Calculated properties

r2SCAN predicts that W$_2$V$_5$Ti [I4/mmm] has a unit-cell edge length a of 6.117 Å, a unit cell dimension c of 6.106 Å, a ρ$_{calc}$ of 9.744 g cm⁻³ and a mean distance to the closest neighbouring atom of 2.647 Å.
MACE-MPA-0 (machine-learned potential) predicts that RhMnTiHf [P4mm] has an elastic stiffness constant C$_{44}$ of 64.98 GPa, a Poisson's ratio (Voigt–Reuss–Hill average) of 0.309, a polycrystalline P-wave velocity of 5.048 km/s, a polycrystalline transverse sound velocity of 2.655 km/s and a θ$_D$ from elastic constants of 357.1 K.
HSE06 predicts that Ga$_2$CuLiSe$_4$ [I-42m] has an E$_f$ of -0.82 eV atom⁻¹.
rVV10 gives YBr$_2$Cl [P1] (remark: doubtful) an electron band mass of 1.67 m₀.
PBEsol gives Sr$_6$N$_2$BiSb [Fm-3m] an E$_f$ of -0.98 eV atom⁻¹.
MACE-MPA-0 (machine-learned potential) predicts that AgInSe2O8 [C2/m] has an E$_f$ of -0.94 eV atom⁻¹.
optB86b-vdW predicts that TeSe$_2$ [C2] (uniaxial strain ∥ [010]: +0.8%) (remark: doubtful: it relaxed to a cell whose proportions differ from the given one's by over 8%) has a mean atomic volume of 27.5 Å³ per atom.
PET-OMat-S (machine-learned potential) predicts that InAsSnS [R3m] (remark: without LO-TO splitting) has a highest phonon wavenumber at q = 0 (without LO–TO splitting) of 220 cm^-1.
LDA predicts that GeS2 [I-42d] (+1.5% biaxial strain in the (001) plane) (remark: doubtful: it relaxed to a cell whose proportions differ from the given one's by over 8%; without LO-TO splitting) has a highest phonon wavenumber at q = 0 (without LO–TO splitting) of 404 cm^-1.
r²SCAN+rVV10 predicts that the calcium magnesium thallium iodide CaMgTl2I6 [Pm, #6] (remark: doubtful) has an electron band mass of 0.57 m₀.
r2SCAN gives KS$_8$ [I4/mmm] a ρ$_{calc}$ of 1.815 g cm⁻³, a mean distance to the closest neighbouring atom of 2.060 Å, a unit-cell edge length a of 7.205 Å, a unit cell dimension c of 10.42 Å and a mean radius of the first coordination shell around the sulfur site of 1.912 Å.
PBEsol gives ZnAu$_2$Pd$_2$ [I4/mmm] an electron-phonon resistivity at 300 K of 2.8 micro-ohm cm.
r2SCAN predicts that TiAg$_2$BeSe$_4$ [I-4] has a mean atomic volume of 23.3 Å³ per atom.
r2SCAN gives MoMgN$_2$ [P6$_3$/mmc] (biaxially strained by -3% in the (10-10) plane) a unit cell dimension c of 10.20 Å, a ρ$_{calc}$ of 6.681 g cm⁻³, a mean distance to the closest neighbouring atom of 2.085 Å, a min. Mo–1NN distance of 2.083 Å, a maximum first-shell bond length around molybdenum of 2.129 Å and a (10-10) out-of-plane strain of 1.470 %. When unstrained MoMgN2 (P63/mmc) is measured, c = 10.472 Å (powder XRD).
PBEsol+DMFT predicts that VSn2S5Se [P3m1] (on the lattice of ZrSn2S5Se) has a calculated energy band gap of 0.00 eV.
PBEsol predicts that ordered ZnS$_{0.5}$Te$_{0.5}$ [P3m1] (under biaxial strain of +2.4% in the (11-20) plane, other dimensions fixed) has an elastic strain energy of 11.37 meV atom⁻¹ and a mean biaxial stress (tension positive) of 3.070 GPa.
r2SCAN predicts that rhenium monosilicide [P2$_1$3] has an electron-phonon resistivity at 300 K of 76.7 micro-ohm cm.
HISS gives N3Cl [Cmc21] (at 8 GPa) a calculated smallest valence-to-conduction band gap at the same k-point of 3.993 eV.
DD-RSH-CAM gives ordered Ba$_{0.375}$Sr$_{0.625}$Si$_2$ [Pm] a calculated energy band gap of 1.29 eV.
HSE06+D3 gives PdS2Cl6 [P-1] (at 1 GPa) a calculated energy band gap of 3.00 eV.
PET-OMat-S (machine-learned potential) gives SnAgCu [P4/nmm] a mean atomic volume of 20.2 Å³ per atom.
r2SCAN gives HfNbGe2 [Imm2] (on the lattice of HfMoGe2) a mean distance to the closest neighbouring atom of 2.598 Å and an average Nb-site bond length (6 nearest neighbors) of 2.602 Å.
PBEsol predicts that KNa$_2$PS$_4$ [I-42m] has a mean atomic volume of 24.5 Å³ per atom.
r2SCAN predicts that TaK$_3$SeTe$_3$ [R3m] has a min. optical phonon freq. at Γ (imag. as negative) of 46.54 cm^-1.
PBEsol+DMFT predicts that Ti$_2$TaHfN$_2$ [Pm] has a largest local d moment surviving at long times in the paramagnet of 0.079 μ_B, a largest equal-time local magnetic moment of any d shell of 1.523 μ_B and a quasiparticle mass enhancement of 1.097.
EAM (force field) gives Al$_5$CuTi [P4/mmm] (remark: doubtful: it relaxed to a cell whose proportions differ from the given one's by over 8%; without LO-TO splitting) a highest phonon wavenumber at q = 0 (without LO–TO splitting) of 292 cm^-1.
HSE06 predicts that ZnAg$_2$SiS$_2$Se$_2$ [C2] has an E$_f$ of -0.53 eV atom⁻¹.
PBEsol predicts that BaPbGe2O6 [Fm-3m] has a bulk elastic modulus of 170 GPa.
HSE06 predicts that nickel diantimonide [Pnnm] has a calculated energy band gap of 0.00 eV.
LDA predicts that CuAl2Se3I [Cm] (remark: without LO-TO splitting) has a highest phonon wavenumber at q = 0 (without LO–TO splitting) of 390 cm^-1.
rVV10 gives copper(II) sulphide [Pmmn] a density of states N(E) averaged over approximately E$_F$ ± 0.2 eV of 0.991 states/eV per atom and an average v$_F$ of 3.208 10⁵ m/s.
PET-OMAD-S (machine-learned potential) predicts that Sn$_3$RhCa [I4mm] has an E$_f$ of -0.52 eV atom⁻¹.